First-principles data

changoite (Na$_2$Zn(SO$_4$)$_2$·4H$_2$O) by r²SCAN shifted to the HSE06 gap → 589 nm refractive index for polarization 37° off the c-axis 1.53, refractive index at 589 nm in a direction 46° from the a axis 1.54, index of refraction for b-polarized light (589 nm) 1.55 [experimental value: refractive index = 1.508 (at 589 nm, least principal value)]
Nb$_3$V$_2$Si$_3$ in P6$_3$/mcm by DFT (r2SCAN) → average volume of niobium atoms by Bader partitioning 15.3 Å^3, average volume of vanadium atoms by Bader partitioning 10.3 Å^3, average volume of silicon atoms by Bader partitioning 17.0 Å^3
Co5PdS8 in F-43m by DFT (r2SCAN) → magnetisation μ$_{0M}$ 0.057 T, DOS spin polarization at E$_F$ 62 %
CsMo3O8 in P-3m1 by r²SCAN+U → V/N 20 Å³ per atom
La$_2$InSn$_5$ in Pbam by DFT (r2SCAN) → resistivity–mean free path product along the worst axis 15.4 ×10⁻¹⁶ Ω m²
CsRbGeTeS$_2$ in C2/m by r²SCAN+rVV10 → DOS effective mass m$_d$* of the conduction band 1.7 mₑ, effective density of states in the conduction band at 300 K 5.6e+19 per cm³, splitting between the lowest and second-lowest conduction bands 0.62 eV, hole mass 1.3 mₑ, valence-band density-of-states effective mass 1.7 mₑ, N$_v$ at 300 K 5.4e+19 per cm³
Tl$_2$AuAsSe$_4$ in C2 by r²SCAN+rVV10 → computed direct band gap 1.03 eV, computed band gap including spin-orbit coupling 0.87 eV
Ca$_2$Y$_3$Pt$_4$ in P2$_1$/c by DFT (r2SCAN) → formation energy -1.2 eV/atom
YPtZn in Cmcm by DFT (r2SCAN) → Y 4d contribution to N(E$_F$) in states per eV per Y atom 0.69, Pt 5d contribution to N(E$_F$) in states per eV per Pt atom 0.13, Zn 3d contribution to N(E$_F$) in states per eV per Zn atom 0.007
MnRh2Ir in P4/mmm, 193Ir Mössbauer spectrum by DFT (r2SCAN) → isomeric shift of iridium referred to Ir metal 0.80 mm/s
Na$_2$ZrSi$_4$O$_{11}$·2H$_2$O in P2$_1$/c by DFT (r2SCAN) → EFG V$_{zz}$ (Na) 1.05 ×10²¹ V/m², Na-site field-gradient asymmetry parameter 0.26, Na quadrupolar coupling constant C$_Q$ (absolute value) 2.63 MHz, Na NQR frequency ν$_{NQR}$ (highest line) 1.33 MHz, EFG V$_{zz}$ (Zr) 5.89 ×10²¹ V/m², Zr-site field-gradient asymmetry parameter 0.61
FrRuS$_2$ in Immm by r²SCAN+rVV10 → net magnetization 0.0 μB per atom
Zr3CoGa3 in C2/m by DFT (r2SCAN) → second-order elastic constant C$_{46}$ -4.3 GPa
Y5Pd2Te in I4/mcm by DFT (r2SCAN) → Y 4d contribution to N(E$_F$) in states per eV per Y atom 0.92, Pd 4d contribution to N(E$_F$) in states per eV per Pd atom 0.15, Te 5s contribution to N(E$_F$) in states per eV per Te atom 0.031, Te 5p contribution to N(E$_F$) in states per eV per Te atom 0.11
wittichenite-type Cu$_3$SbS$_3$ by DFT (r2SCAN) → V/N 19 Å³ per atom [experimental value: Cu3SbS3 (I-43m): volume = 19.51 Å³/atom (diffraction)]
InSiS$_3$ in P-31m by r²SCAN+rVV10 → shear modulus 20.0 GPa, tensile modulus 50.6 GPa, Poisson ratio 0.27, density 3.63 g/cc, B 26.8 GPa, universal anisotropy index (5G_V/G$_R$ + K$_V$/K$_R$ − 6) 6.5